Computed values

compound; symmetry; case; functional; remark; result; experiment
green phase BaCuHo2O5; -; -; PBE0; 4f moments left out; local spin moment on Cu 0.71 Bohr magnetons; -
BaTm2CuO5; Pnma; -; r²SCAN+rVV10; 4f moments left out; local spin moment on Cu 0.63 Bohr magnetons; -
monoclinic cupric oxide; -; -; vdW-DF2; -; local spin moment on Cu 0.00 Bohr magnetons; ordered moment 0.65 μB (for Cu)
CuS4V2; Fd-3m; -; r²SCAN0; -; "local spin moment on Cu 0.53 Bohr magnetons; local spin moment on V 1.75 Bohr magnetons"; -
Rb2CuCl4; Cmce; -; rev-vdW-DF2; -; local spin moment on Cu 0.43 Bohr magnetons; -
CuSO4; Pnma; -; r²SCAN+D4; -; local spin moment on Cu 0.71 Bohr magnetons; ordered moment 1 μB (for Cu, roughly, by neutron diffraction)
triclinic copper tungstate; -; on the r2SCAN structure; PBEsol with its own U and V; -; local spin moment on Cu 0.76 Bohr magnetons; ordered moment 0.67 μB (triclinic cuproscheelite, for Cu)
T′-neodymium cuprate; -; -; revPBE+D3; 4f moments left out; local spin moment on Cu 0.06 Bohr magnetons; ordered moment 0.46 μB (for Cu, at a low temperature, by neutron scattering)
blue vitriol (CuSO4·5H2O); -; -; PBE0; -; local spin moment on Cu 0.82 Bohr magnetons; -
Cs2CuCl4; Pnma; -; vdW-DF3-opt2; -; local spin moment on Cu 0.49 Bohr magnetons; -
CuSiO3·H2O; R-3; -; MS2; -; local spin moment on Cu 0.72 Bohr magnetons; -
green phase BaCuO5Sm2; -; -; HSE06; 4f moments left out; local spin moment on Cu 0.71 Bohr magnetons; -
copper oxysulfate (Cu2O(SO4)); C2/m; -; r²SCAN+D4; -; local spin moment on Cu 0.65 Bohr magnetons; ordered moment 0.86 μB (monoclinic dolerophanite, for Cu, 1.5 K, neutron powder diffraction)
Ba2CuTeO6; C2/m; -; HSEsol; -; local spin moment on Cu 0.73 Bohr magnetons; -
BaEr2CuO5; Pnma; -; HSE06; 4f moments left out; local spin moment on Cu 0.71 Bohr magnetons; -
B2BaCuO5; C2; -; PBEsol; -; local spin moment on Cu 0.59 Bohr magnetons; -
copper aluminate (CuAl2O4); Fd-3m; -; r²SCAN+rVV10; -; local spin moment on Cu 0.69 Bohr magnetons; -
tolbachite (copper(II) chloride); -; -; vdW-DF-cx; -; local spin moment on Cu 0.46 Bohr magnetons; ordered moment 0.5 μB (for Cu, at 2 K, by neutron diffraction, on a powder)
distorted inverse spinel lithium copper vanadate; -; -; PBE0; -; local spin moment on Cu 0.76 Bohr magnetons; ordered moment 0.31 μB (orthorhombically distorted inverse spinel, single crystal, for Cu, elastic neutron diffraction)
CuB2O4; I-42d; -; PBEsol; -; local spin moment on Cu 0.63 Bohr magnetons; -
CuAs2O4; P42/mbc; -; MS2; -; local spin moment on Cu 0.71 Bohr magnetons; -
perovskite potassium copper fluoride; I4/mcm; -; PBEsol; -; local spin moment on Cu 0.56 Bohr magnetons; ordered moment 0.54 μB (tetragonal polytype, I4/mcm, for Cu)
paramelaconite (Cu4O3); -; -; HSE06+D3; -; local spin moment on Cu 0.70 Bohr magnetons; ordered moment 0.46 μB (single crystal, for Cu, single-crystal neutron diffraction)
Ca2CuO3; Immm; -; r²SCAN+D3; -; local spin moment on Cu 0.48 Bohr magnetons; ordered moment 0.09 μB (quasi one-dimensional corner-sharing Cu-O chain structure, single crystal, for Cu, zero-field muon spin relaxation)